Formula, Space group, System, Method, Result, measured
orthorhombic LuMgNO, Pmma, -, DD-r2SCANH, theoretical Eg^dir 3.274 eV, -
kesterite copper cadmium germanium sulfide, I-4, -, DD-RSH-CAM, theoretical Eg^dir 2.024 eV, "Cu2CdGeS4 (Pmn21): band gap 2.04 eV (powder, external quantum efficiency edge)"
monoclinic AgF2Na, P2_1/m, +1% uniaxial deformation along [100], GW (G0W0 from HSE06), theoretical Eg^dir 4.637 eV, -
rhombohedral ordered In0.4Al0.6As0.6P0.4, R3m, under an applied pressure of 3 GPa, HSE06, theoretical Eg^dir 2.447 eV, -
orthorhombic Br2Cl3IK2S, Fmm2, -, PBEsol+D3(BJ), theoretical Eg^dir 1.513 eV, -
monoclinic HfS6TiZr, Cm, -2.4% uniaxial deformation along [010], HSE06+D3(BJ), theoretical Eg^dir 1.224 eV, -
tetragonal ordered Sr0.75Ca0.25Br2, I4/mmm, "under uniaxial strain of +3% in the [001] direction, other dimensions fixed", evGW0@PBEsol, theoretical Eg^dir 5.973 eV, -
trigonal NaBiF6 (sodium hexafluorobismuthate), P312, -, HISS, theoretical Eg^dir 6.883 eV, -
tetragonal AlBN2, P-4m2, under an applied pressure of 5 GPa, HSE06, theoretical Eg^dir 4.465 eV, -
GaAl4N2P3, I-4m2, -1.6% biaxial strain in the (001) plane, HSE06, theoretical Eg^dir 0.410 eV; E(ε) − E(0) 4.497 meV/atom; direction-averaged in-plane stress σip (positive for tension) -2.978 GPa, -
MoN2, P-6m2, "+2.25% biaxial strain in the (0001) plane, other dimensions held", M11, theoretical Eg^dir 5.505 eV, -
SnGeSi6, Pmm2, at 2 GPa, MVS, theoretical Eg^dir 0.619 eV, -
trigonal Cd5MgS4Se2, P-3m1, -, HSE06, theoretical Eg^dir 1.052 eV, -
Mg2CdO3, P-6m2, -, HSE06, theoretical Eg^dir 2.621 eV, -
low-pressure magnesium boronitride, -, "(10-10) biaxial strain, ε∥ = +1.6%, ε⊥ = 0", mBJ, theoretical Eg^dir 2.518 eV, -
monoclinic AlSiTe3, C2/m, -, HSE06, theoretical Eg^dir 1.795 eV, -
cubic ordered NaCd0.5Zn0.5F3, Fm-3m, -, DD-RSH-CAM, theoretical Eg^dir 9.472 eV, -
trigonal ordered In0.5Al0.5P0.5As0.5, P3m1, under an applied pressure of 2 GPa, HSE06, theoretical Eg^dir 2.201 eV, -
CsK2Br3, Immm, -, rev-vdW-DF2, theoretical Eg^dir 4.070 eV, -
orthorhombic BeCdSSe, Pmm2, -, HSE06, theoretical Eg^dir 2.542 eV, -
tetragonal BeLiO4V, I-4, +0.75% equibiaxial strain in (100), HSE06, theoretical Eg^dir 5.338 eV, -
orthorhombic BrCl3Sn, Pmn2_1, -, B3LYP, theoretical Eg^dir 4.550 eV, -
monoclinic ordered Sn0.5Ge0.5Se2, C2/m, "(100) biaxial strain, ε∥ = +1.5%, ε⊥ = 0", HSE06+D3(BJ), theoretical Eg^dir 1.004 eV, -
monoclinic ordered Hf0.2Ti0.8S2, C2/m, -, HSE06, theoretical Eg^dir 0.955 eV, -